DFT results

* Fe4Co5 (I4/mmm, tetragonal): EV93 net moment 2.2 μB per atom
* Y2Pt2Pd4B (I4/mmm, tetragonal): HSE energy of formation -1.1 eV per atom
* YZrAs (P4/nmm, tetragonal): HISS density of states within about 0.4 eV of the Fermi level 0.581 states/eV per atom
* Nb2TaW6 (C2/m, monoclinic): GGA-PBEsol density of states within about 0.4 eV of the Fermi level 0.454 states/eV per atom
* hexagonal vanadium diboride: r²SCAN lattice constant a 2.987 Å, lattice constant c 3.018 Å [experiment: a = 3.001, c = 3.061 Å (AlB2 type)]
* Y2Ni4GeSb3 (P-4m2, tetragonal), As_Sb (4-fold site), 1 out of 12: r²SCAN+SOC density of states within about 0.4 eV of the Fermi level 0.459 states/eV per atom
* Y2ZrP3 (I4/mmm, tetragonal), (100) surface, 3.9-Å-thick slab: r²SCAN+SOC density of states within about 0.2 eV of the Fermi level 0.290 states/eV per atom
* HfZrTiSiO8 (I-4, tetragonal): WC mean electron mass 2.34 electron masses
* NbMoCoAl9 (P312): LDA density of states within about 0.4 eV of the Fermi level 0.670 states/eV per atom
* Sr2Cu6As5 (I4/mmm), neutral Cu vacancy (4-fold site), 26-atom cell, from the pure elements: HSE (remark: doubtful: it includes the strain energy of another functional's geometry) defect formation energy 0.2 eV
* HgZn2SeTe2 (Pm, monoclinic), Cd_Zn (site 4 of 4), 6.25% Cd doping: GGA-PBEsol computed gap between filled and empty levels 0.095 eV
* LaYInGa (P4mm, tetragonal): optPBE-vdW density of states within about 0.2 eV of the Fermi level 0.651 states/eV per atom, mean Fermi velocity 3.537 10⁵ m/s
* GaAl3PAs3 (P3m1, trigonal), v_As^{0} (next to 3 Al and 1 Ga), 32-atom supercell: r²SCAN+D4 (remark: doubtful: the moment doesn't fit the electron count, so bands are partly filled on this k-mesh) net spin moment of the cell 0.889 μB, largest spin moment on one atom 0.087 μB
* SnTeS4 (Pmn21, orthorhombic), 2D slab, 4 ML: HSE06+D3(BJ) computed smallest direct gap 1.569 eV, hole mass (harmonic mean over directions) 0.525 m_e
* Pb2HgO2Cl2 (C2/m): sX-LDA computed band gap 3.1 eV
* Ge5Si3C6 (Cm, monoclinic), As_Si (site 3 of 3), 1 out of 9: r²SCAN lattice constant a 5.602 Å, lattice constant b 3.235 Å, lattice constant c 19.85 Å, mean distance from the doped site to its 3 nearest neighbours 2.116 Å, change in volume per atom 0.998 %
* CuS2C2O6F6 (P-1, triclinic), 2D slab, 2 ML: r²SCAN+D3(BJ) electron affinity 5.9 eV
* Zr2AlSi2 (C2/c): r²SCAN density of states within about 0.2 eV of the Fermi level 0.426 states/eV per atom
* Y2PtAl6Ge4 (R-3m, rhombohedral): r²SCAN lattice constant a 4.178 Å, lattice constant c 51.42 Å
* InMnGaF6 (P312, trigonal), H_i^{0}, 27-atom supercell: Hartree-Fock net spin moment of the cell 14 μB, largest spin moment on one atom 4.580 μB
* MgGa2SnAs4 (I-42m, tetragonal), Al_Ga, 1 out of 8: vdW-DF-cx (remark: doubtful: it includes the strain energy of another functional's geometry) substitution energy -0.3 eV
* Ti3CN2 (P4/nmm, tetragonal): GGA-PBEsol (remark: without LO-TO splitting) top optical phonon 633 cm⁻¹
* stannite copper cadmium germanium selenide: r²SCAN lattice constant a 5.773 Å, lattice constant c 11.08 Å [experiment: a = 5.75 Å]
* Pb4SSe3 (Cmmm, orthorhombic), I_Se (site 1 of 2), 1 out of 12: r²SCAN (remark: doubtful: the k-mesh, or the interpolation on it, may be too coarse) lattice constant a 8.771 Å, lattice constant b 12.35 Å, lattice constant c 4.337 Å